Computed values

| compound | symmetry | case | functional | remark | result | experiment |
|---|---|---|---|---|---|---|
| ZrTiO4 | - | (100) film, about 8 Å thick, with S for the outermost O | DFT (PBEsol) | - | electron affinity χ 4.59 eV | - |
| rhombohedral BiSbTe3 | R3m, no. 160 | nanosheet, 2 layers | rev-vdW-DF2 | doubtful | electron affinity χ 4.62 eV | - |
| orthorhombic AlAs3Ga2 | Cmc2_1, no. 36 | (0 1 0) face, 10.4 Å film | DFT (PBEsol) | - | ionization energy 5.09 eV | - |
| tetragonal CMo2NTi2 | I-4m2, no. 119 | - | DFT (r2SCAN) | - | DOS near EF (about ±0.4 eV) 0.670 states/eV per atom | - |
| tetragonal AuMgNa4 | I422, no. 97 | point defect Mn_{Mg}, 1 in 4 | DFT (PBEsol) | - | unit-cell parameter a 7.802 Å; unit-cell parameter c 5.370 Å; average of the 2 shortest interatomic distances from the doping site 2.625 Å; relative change in mean atomic volume -1.699 % | - |
| trigonal CGePbSi | P3m1, no. 156 | - | PET-OMat-S (machine-learned potential) | - | ΔEf 0.60 eV/atom | - |
| orthorhombic CrSi4W | Cmmm, no. 65 | - | PET-OMat-S (machine-learned potential) | - | atomic volume 12.9 Å^3/atom | - |
| orthorhombic IrMoO5 | Amm2, no. 38 | (1 1 0) face, 6.8 Å film | SCAN | - | work function φ 6.51 eV | - |
| zinc-blende gallium phosphide | F-43m, no. 216 | - | SevenNet-l3i5 (machine-learned potential) | - | atomic volume 20.9 Å^3/atom | volume = 20.24 Å³/atom (diffraction) |
| cubic cadmium selenide | F-43m, no. 216 | (1 1 0) face, 8.6 Å film | HSE06@PBE | - | theoretical minimum direct energy gap 2.155 eV | bulk CdSe (sphalerite, F-43m): band gap = 1.7 eV (300 K, direct) |
| TaNbN | P1 | - | DFT (PBEsol) | - | DOS near EF (about ±0.4 eV) 0.391 states/eV per atom; mixing energy relative to Nb2N and Ta2N in the P-31m structure -4.660 meV/atom | - |
| trigonal ordered GaTe0.5Se0.5 | P3m1, no. 156 | - | r2SCAN+D3(BJ) | - | electron effective mass m* 0.12 m0 | - |